Calculated properties

Calculations on Al5Cu4Ni (space group #123) with r2SCAN+rVV10 yield a formation energy of -0.29 eV atom⁻¹.
With DFT (PBEsol), we obtain for YAgSi (space group P-62m) (on the lattice of LuAgSi) a near-Fermi-level density of states (DOS, window half-width ≈ 0.2 eV) of 0.164 states/eV per atom.
With PBEsol+DMFT, we obtain for ScRhIn5 (space group P4/mmm) a highest long-lived on-site d-electron moment in the paramagnetic (PM) phase of 0.000 Bohr magnetons, a maximum short-time (τ = 0) d-shell moment of 1.108 Bohr magnetons and an effective mass enhancement of 1.018.
Calculations on Au4Cu5Ti (space group #12) with DFT (PBEsol) yield a volume of 14.2 Å3/atom.
With rSCAN, we obtain for P2Sn (space group #205) a near-Fermi-level density of states (DOS, window half-width ≈ 0.4 eV) of 0.192 states/eV per atom.
Calculations on BiCoTi6 (space group #200) (pressurized to 6 GPa) with DFT (PBEsol) (remark: doubtful: the average over energy may be far from the value at the Fermi level itself, and can even change the other way) yield a near-Fermi-level density of states (DOS, window half-width ≈ 0.2 eV) of 1.140 states/eV per atom.
Calculations on CdCu2SiTe4 (space group #42) with WC yield a calculated E_gap of 0.33 eV.
With MS-B86bl, we obtain for Mn2Sn2Yb (space group #139) (remark: not the ground state; doubtful) a volume of 23.3 Å3/atom.
Experimentally, unstrained Nb2O5 (phase not stated) has an electron mass of 3 m_e (density-of-states). With DFT (PBEsol), we obtain for N-Nb2O5 (under biaxial strain of -1.2% in the (001) plane) a m_e* of 0.66 m₀.
With DFT (LDA), we obtain for Ag3Ni2 (space group #139) a near-Fermi-level density of states (DOS, window half-width ≈ 0.2 eV) of 0.902 states/eV per atom, a spin polarization around the Fermi energy of -57.59 % and a maximum site-projected spin moment of 0.482 Bohr magnetons.
With DFT (r2SCAN), we obtain for LiNb13O33 (space group #12) (+2.25% shear, axes [100] and [010]) a stress in shear of 0.411 GPa.
Calculations on Hg2BiSbO6 (space group R-3) with TASK yield a calculated E_gap of 2.06 eV.
Calculations on Mg3N4PbSr (space group #8) ([001] axis strained uniaxially by -3%) with DFT (PBEsol) yield a volume of 14.3 Å3/atom.
With DFT (r2SCAN), we obtain for ordered Sn0.5Ge0.5Si2N4 (space group #6) ([100] axis strained uniaxially by -0.5%) a first-shell Sn bond distance (max.) of 2.018 Å.
With MACE-MPA-0 (machine-learned potential), we obtain for LiS2Sm (space group #227) a S-wave velocity of the polycrystalline material of 2.169 km/s and a Debye characteristic temperature from elastic data of 257.9 K.
Calculations on Ge2Ir2U (space group #139) (under biaxial strain of +2% in the (001) plane) with DFT (r2SCAN) (remark: not the ground state) yield a near-Fermi-level density of states (DOS, window half-width ≈ 0.2 eV) of 0.652 states/eV per atom, a spin polarization around the Fermi energy of 37.73 %, a maximum site-projected spin moment of 2.493 Bohr magnetons, an elastic strain energy of 12.95 meV atom⁻¹ and an average in-plane stress (σ_xx + σ_yy)/2 (tensile > 0) of 5.644 GPa.
As measured, O3Sc2 (cubic, Ia-3) at ambient pressure has a band gap of 6.0 eV. Calculations on B-type O3Sc2 (space group #12) (pressurized to 1.5 GPa) with HSE12s yield a calculated direct band gap of 5.982 eV.
With DD-r2SCANH, we obtain for MgZn5S4Se2 (space group P3m1) (at 4 GPa) a calculated direct band gap of 3.420 eV.
Calculations on AsP3Pd2Sr (space group #44) (under biaxial strain of +1.6% in the (010) plane) with DFT (LDA) yield a near-Fermi-level density of states (DOS, window half-width ≈ 0.2 eV) of 0.232 states/eV per atom, an elastic strain energy of 5.385 meV atom⁻¹ and an average in-plane stress (σ_xx + σ_yy)/2 (tensile > 0) of 2.563 GPa.
With B1WC, we obtain for BeNa2P2Pb (space group #156) (under biaxial strain of -2% in the (0001) plane) a calculated direct band gap of 1.163 eV, an elastic strain energy of 8.244 meV atom⁻¹ and an average in-plane stress (σ_xx + σ_yy)/2 (tensile > 0) of -3.017 GPa.
With BEEF-vdW, we obtain for Au3Sc4Zn (space group #123) a near-Fermi-level density of states (DOS, window half-width ≈ 0.2 eV) of 0.812 states/eV per atom, a G_H of 37.90 GPa, a Young's modulus (Voigt–Reuss–Hill average) of 99.50 GPa, an elastic stiffness coefficient c11 of 120.1 GPa, an elastic stiffness coefficient c12 of 72.79 GPa and an elastic stiffness coefficient c13 of 71.95 GPa.
Calculations on AsBiMnO5 (space group #2) with DFT (PBEsol) yield a maximum site-projected spin moment of 4.386 Bohr magnetons.
With DFT (PBEsol), we obtain for Al2STe2 (space group #44) a B_0 of 25 GPa.
With PBE+U, we obtain for FeInO5Ti (space group #2) a formation energy of -2.36 eV atom⁻¹.
With SCAN, we obtain for Al2BGaN4 (space group #10) a calculated E_gap of 2.36 eV.
Calculations on Co4Fe3Ni3 (space group #156) with HSEsol yield a near-Fermi-level density of states (DOS, window half-width ≈ 0.2 eV) of 0.489 states/eV per atom, a spin polarization around the Fermi energy of -57.17 % and a maximum site-projected spin moment of 3.060 Bohr magnetons.
Calculations on NS4Sr (space group #2) with hybrid DFT (HSE06) (remark: doubtful: it includes the strain energy of another functional's geometry) yield a formation energy of -0.42 eV atom⁻¹.
Calculations on Hg3S2Se (space group #115) with MACE-MPA-0 (machine-learned potential) yield an elastic stiffness coefficient c44 of 21.94 GPa, a Voigt-Reuss-Hill Poisson ratio ν_VRH of 0.358, a longitudinal wave velocity of the polycrystalline aggregate of 2.965 km/s, a S-wave velocity of the polycrystalline material of 1.394 km/s and a Debye characteristic temperature from elastic data of 153.1 K.
When unstrained GeSe (Pnma) is measured, the smallest direct gap is 1.15 eV (single crystal, room-temperature absorption). Calculations on α-GeSe (space group Pnma) (+0.75% uniaxial strain along [010]) with QSGW yield a calculated direct band gap of 1.502 eV.
With DFT (PBEsol), we obtain for Ir2Sc2Zn (space group #71) a formation energy of -0.76 eV atom⁻¹.
Calculations on NbCoCu4 (space group F-43m) with BLYP yield a near-Fermi-level density of states (DOS, window half-width ≈ 0.2 eV) of 0.414 states/eV per atom.
With PET-OMat-S (machine-learned potential), we obtain for HKP (space group #1) ([100] axis strained uniaxially by -1.5%) (remark: doubtful: this method may have relaxed the cell to another structure than the given one) an elastic strain energy of 0.202 meV atom⁻¹ and a uniaxial stress (tension positive) of -0.195 GPa.